Calculated properties

According to DFT (r2SCAN), Sm₂WSiO₈ in I-4m2 (remark: 4f moments left out) has a net magnetic moment of 0.00 μB per atom. According to DFT (r2SCAN), GdB₂C in I4₁/amd has a net magnetic moment of 0.00 μB per atom. At the DFT (r2SCAN) level, Na₂LiSn₂ in I4₁/a shows a net magnetic moment of 0.00 μB per atom. At the DFT (r2SCAN) level, Li2SrEuP2 in P-3m1 shows a net magnetic moment of 1.17 μB per atom. At the DFT (PBE) level, NdRh₂Ge₂ in I4/mmm (remark: 4f moments left out) shows a net magnetic moment of 0.00 μB per atom. Measurements on NdRh2Ge2 (I4/mmm) find a saturation moment per atom of 0.518 μB (in a saturating field, 4.2 K, extraction magnetometry). At the r²SCAN+U+rVV10 level, CrC₂O₄·2H₂O in I222 shows a net magnetic moment of 0.00 μB per atom. According to rev-vdW-DF2, CsScI₃ in P6₃/mmc has a net magnetic moment of 0.00 μB per atom. According to DFT (r2SCAN), LiCr2F6 in C2/c has a net magnetic moment of 0.78 μB per atom. According to DFT (r2SCAN), CsYZnTe₃ in Cmcm has a net magnetic moment of 0.00 μB per atom. According to DFT (PBE), HoAu3 in Pmmn (remark: 4f moments left out) has a net magnetic moment of 0.00 μB per atom. According to vdW-DF3-opt2, NaCdCl₃ in R-3m has a net magnetic moment of 0.00 μB per atom. At the DFT (r2SCAN) level, Na2InGaTe4 in I-4 shows a net magnetic moment of 0.00 μB per atom. At the DFT (PBE) level, YCuIn in P-62m shows a net magnetic moment of 0.00 μB per atom. According to DFT (r2SCAN), Li₃Sc₂Zr₂S₈ in P-3m1 has a net magnetic moment of 0.00 μB per atom. According to DFT (r2SCAN), LiNiCr₃S₆ in R3 (remark: the magnetic order is undecided) has a net magnetic moment of 0.09 μB per atom. According to HSE06+D3, As₂Se₂S in Cmc2₁ has a net magnetic moment of 0.00 μB per atom.